Computed values

Compound & Symmetry & System & Method & Remark & Result & measured \\
\hline
zincblende GaAs & F-43m, cubic & (110) facet, 10.2 Å film & r2SCAN & doubtful: it includes the strain energy of another functional's geometry & surface energy 0.72 J/m2 & surface energy = 0.86 J/m² (zinc-blende, (110) face) \\
4H-SiC & - & - & HSE06 & - & theoretical band gap 3.18 eV & band gap = 3.26 eV (4H, indirect) \\
Pd3P & Pnma, orthorhombic & (010) facet, 11.1 Å film & PBE & - & work function 4.32 eV & - \\
Au5CuSn6 & P-3m1, trigonal & - & r²SCAN+rVV10 & doubtful & density of states within about 0.4 eV of the Fermi level 0.300 states/eV per atom & - \\
As2Se3 & C2/m & - & PBE+D3(BJ) & - & lattice constant a 13.24 Å; lattice constant b 3.746 Å; lattice constant c 9.283 Å; density 5.609 g/cm³; mean distance to the nearest neighbour 2.534 Å; β of the conventional cell 96.00 ° & a = 13.37, b = 3.73, c = 9.31 Å (powder, diffraction, on the paper's own axes); As2Se3 (amorphous): density = 4.65 g/cm³ \\
EuSrO2 & P4/mmm, tetragonal & - & PBE & - & lattice constant a 3.627 Å; lattice constant c 5.142 Å; density 6.669 g/cm³; mean distance to the nearest neighbour 2.564 Å; shortest distance between two atoms 2.564 Å & - \\
In2AlP3 & P3m1, trigonal & (11-20) facet, 4.1 Å film & PBEsol & - & electron affinity 3.74 eV & - \\
PbCdSeTe & R3m, rhombohedral & (11-20) facet, 4.4 Å film & PBE & - & theoretical band gap 2.00 eV & - \\
hcp Ni & P63/mmc & (0001) surface, 8.2 Å film & PBE & - & mean distance to the nearest neighbour 2.473 Å; distance between the film's outermost nuclei 6.074 Å; shortest distance between two atoms 2.473 Å & - \\
AuTlI4 & P2_1/c, monoclinic & 2D slab, 2 layers & LDA & - & electron affinity 5.75 eV & - \\
YSc3Si6N8O6 & Cm & - & PBEsol & - & density 3.747 g/cm³; mean distance to the nearest neighbour 1.760 Å; lattice constant a 10.62 Å; lattice constant b 10.52 Å; lattice constant c 4.765 Å; β of the conventional cell 91.07 ° & - \\
C40 NbSi2 & P6222 & (0001) surface, 10.9 Å film & LDA & - & work function 4.32 eV & NbSi2 (P6222): work function = 4.19 eV (298 K) \\
GaAlTe2 & - & 2D slab, under -0.8% of biaxial strain in its plane & optB88-vdW & - & theoretical widest gap near the Fermi level 1.940 eV; theoretical gap between filled and empty levels 1.940 eV & - \\
CuPt-ordered GaAlAs2 & R3m, rhombohedral & (11-20) facet, 16.1 Å film & PBE & - & electron affinity 4.18 eV & - \\
Bi3Sb3SeS2Te6 & Cm, monoclinic & - & LDA & - & energy of mixing from BiSbSeTe2 and BiSbSTe2 in the R3m structure 3.246 meV/atom & - \\
Hf3S5Se & Cm, monoclinic & 2D slab, 1 layer & PBE+D3(BJ) & - & energy of formation -1.55 eV/atom & - \\
Al2In2AsSb3 & Cmm2, orthorhombic & - & PBEsol & - & volume 30.0 Å³/atom & - \\
Hf2TiN3 & Immm, orthorhombic & (001) facet, 9.4 Å film & PBEsol & - & density of states within about 0.2 eV of the Fermi level 0.479 states/eV per atom & - \\
rocksalt LiBr & Fm-3m, cubic & - & PBEsol & - & theoretical widest gap near the Fermi level 4.980 eV; theoretical gap between filled and empty levels 4.980 eV & band gap = 7.6 eV \\
Si2GeSn & P3m1 & (11-20) surface, 6.1 Å film, hydrogen-capped & PBEsol & - & electron affinity 3.22 eV & - \\
Mg2HgS2Se & P3m1, trigonal & Sb_Se center, 1 in 4 & SevenNet-0 (machine-learned potential) & - & substitution energy 1.13 eV & - \\
ScInO3 & R-3, rhombohedral & (10-11) facet, 13.2 Å film & r2SCAN & - & electron affinity 3.50 eV & - \\
Ga8Se7S & - & neutral V_Se center (site 1 of 3) in a sheet, 32-atom cell & PBEsol & - & ionization energy 5.51 eV & - \\
Ba2LaTaO6 & R-3, rhombohedral & neutral V_O center, 30-atom cell, from the pure elements & r²SCAN+D3(BJ) & - & defect formation energy 6.86 eV & - \\
Ga3Te4 & I4_1/amd, tetragonal & Sn_Ga center (6-fold site), 1 in 12 & PBEsol & - & density of states within about 0.4 eV of the Fermi level 0.328 states/eV per atom & - \\
CaSnGeO5 & C2/c, monoclinic & - & LDA & - & volume 12.3 Å³/atom & - \\
Ge2STe & Cm & (010) surface, 8.1 Å film & PBE & - & mean distance to the nearest neighbour 2.527 Å; distance between the film's outermost nuclei 6.376 Å; shortest distance between two atoms 2.386 Å & - \\
GeHfO4 & Cmmm & (100) surface, 9.8 Å film & WC & - & ionization energy 7.75 eV & - \\
Mg6SiSnGe & Imm2, orthorhombic & - & TPSS & - & energy of formation -0.20 eV/atom & - \\
bcc Fe & Im-3m & (001) surface, 5.7 Å film & r2SCAN & doubtful: it includes the strain energy of another functional's geometry & surface energy 2.40 J/m2 & Fe (Im-3m): mean surface energy = 2.1 J/m² (generally measured just below the melting point) \\
MoPt2-type VPt2 & - & (010) facet, 3.8 Å film & revPBE & - & theoretical band gap 0.00 eV & - \\
SiSe2 & C2/c & - & HSE06@PBE & - & theoretical widest gap near the Fermi level 2.607 eV; theoretical gap between filled and empty levels 2.607 eV & SiSe2 (phase not stated): band gap = 2.4 eV \\